Calculated properties

Crystal	Space group	System	Functional	Remark	Result	measured
CaY2CrO6	No. 148	-	MACE-MPA-0 (machine-learned potential)	without LO-TO splitting	highest-frequency Γ mode without LO–TO splitting 614 cm-1	-
YPtCu4	No. 216	-	PET-OMat-S (machine-learned potential)	-	lowest zone-center optical phonon frequency (negative if imaginary) 76.53 cm-1	-
GeReSe4	No. 156	at 0.5 GPa	rev-vdW-DF2	-	lattice parameter along the a axis 3.556 Å; c-axis lattice parameter 11.74 Å; mass per unit volume 7.423 g/cc; nearest-neighbor distance averaged over all atoms 2.553 Å; Ge-site bond length averaged over the 6 nearest neighbours 2.561 Å	-
RbLaIrO4	I4mm	+2% biaxial strain in the (100) plane	MACE-MPA-0 (machine-learned potential)	-	ΔE vs. the undeformed cell 7.772 meV per atom; average in-plane stress (σxx + σyy)/2 (tensile > 0) 4.081 GPa	-
Ti2W2AlC3	No. 156	-1% uniaxial strain along [0001]	DFT-PBE	-	density of electronic states g(E) within roughly 0.4 eV on either side of the Fermi level 0.295 states/eV per atom; ΔE vs. the undeformed cell 1.210 meV per atom; stress along the uniaxial loading direction (positive for tension) -3.084 GPa	-
InGa2P2As	No. 156	-	DFT (r2SCAN)	-	formation energy per atom -0.4 eV per atom	-
AlB5N5P	No. 156	-	PET-OMAD-S+D3(BJ) (machine-learned potential)	-	average volume per atom 9 Å³/atom	-
Ca4Cr7O16	No. 42	-	PBE+U	-	largest single-site spin moment (m_max) 2.850 Bohr magnetons	-
CrHfCN	No. 160	-	MS2	not the ground state	net spin moment 0.7 Bohr magnetons per atom	-
InGaS2	-	sheet, on the lattice of InGaSe2	PBEsol+SOC	doubtful	CBM depth below vacuum 5.0 eV	-
L12 SiNi3	-	-	r2SCAN+rVV10	doubtful: it includes the strain energy of another functional's geometry	formation energy per atom -0.5 eV per atom	formation enthalpy = -35.5 kcal/mol, or -0.385 eV/atom (β', cubic)
Cd2PI	P3m1	-0.8% biaxial strain in the (0001) plane	rev-vdW-DF2	-	strain perpendicular to the (0001) plane 0.426 %	-
Ga3PSb2	C222	-	MACE-MPA-0 (machine-learned potential)	-	formation energy per atom -0.2 eV per atom	-
TaMo3S8	Imm2	+1.5% biaxial strain in the (010) plane	GFN1-xTB (tight binding)	doubtful: it relaxed to a cell whose proportions differ from the given one's by over 8%	density of electronic states g(E) within roughly 0.4 eV on either side of the Fermi level 0.351 states/eV per atom; ΔE vs. the undeformed cell 4.857 meV per atom; average in-plane stress (σxx + σyy)/2 (tensile > 0) 2.734 GPa	-
W3AgS3	No. 176	-	PET-MAD-S 1.6 (machine-learned potential)	without LO-TO splitting	highest-frequency Γ mode without LO–TO splitting 349 cm-1	-
YAuO3	No. 155	-	DFT-PBE	-	calculated E_gap 0.0 eV	-
TiSiC2	No. 156	+2.4% biaxial strain in the (0001) plane, other dimensions held	DFT (LDA)	-	calculated lowest direct bandgap 1.078 eV	-
Pb2HfTiO6	No. 123	at 3 GPa	DFT (r2SCAN)	doubtful	electron effective mass 0.79 m0	-
NaScHf2O6	No. 121	at 16 GPa	CHGNet 0.3.0 (machine-learned potential)	-	average volume per atom 12 Å³/atom	-
HfTiGe2	Pmma	-	DFT (LDA)	-	density of electronic states g(E) within roughly 0.2 eV on either side of the Fermi level 0.442 states/eV per atom	-
ZrAsBr	-	isolated sheet	hybrid DFT (HSE06)	-	calculated E_gap 2.5 eV	-
Ba3GeO5	No. 140	+0.5% biaxial strain in the (001) plane	DFT-PBE	-	strain perpendicular to the (001) plane -0.486 %	-
MgCdGe2O6	No. 146	-	DFT-PBE	-	mass per unit volume 5.751 g/cc; nearest-neighbor distance averaged over all atoms 1.955 Å; lattice parameter along the a axis 5.113 Å; c-axis lattice parameter 14.46 Å; Ge-site bond length averaged over the 6 nearest neighbours 1.941 Å	-
ordered In0.75Ga0.25P	No. 25	on the lattice of In3GaAs4	DFT-PBEsol	-	shear modulus (VRH average) 32.57 GPa; Young's modulus (Voigt–Reuss–Hill average) 76.38 GPa; Poisson's ratio (Voigt–Reuss–Hill average) 0.173; longitudinal wave speed cL in a polycrystal 4.444 km s⁻¹; isotropic aggregate VS 2.796 km s⁻¹; Debye temperature (elastic) 306.2 K	-
chromium oxybromide	-	isolated sheet, -3% biaxial strain in its plane	DFT-PBEsol	-	calculated E_gap 0.3 eV	-
wurtzite ZnO	P63mc	-	rigid-ion Morse (force field)	without LO-TO splitting	highest-frequency Γ mode without LO–TO splitting 658 cm-1	highest zone-centre phonon = 552 cm⁻¹ (the silent B1 mode, at 10 K, by inelastic neutron scattering, on a single crystal)
Zn3In2S6	No. 156	-	r2SCAN+D3(BJ)	-	average volume per atom 21 Å³/atom	volume = 22.29 Å³/atom (diffraction)
WNI	-	sheet	DFT-PBE	-	density of electronic states g(E) within roughly 0.2 eV on either side of the Fermi level 0.606 states/eV per atom	-
In2AlGaSb4	Pm	-	DFT-PBE	-	formation energy per atom -0.1 eV per atom	-
AsRuO3	R3m	-	DFT (r2SCAN)	-	density of electronic states g(E) within roughly 0.2 eV on either side of the Fermi level 0.675 states/eV per atom	-
GaAlPBi	No. 25	on the lattice of GaAlPSb	DFT-PBEsol	-	K0 71 GPa	-
CaMgSi	P4/nmm	-	DFT-PBEsol	without LO-TO splitting	highest-frequency Γ mode without LO–TO splitting 314 cm-1	-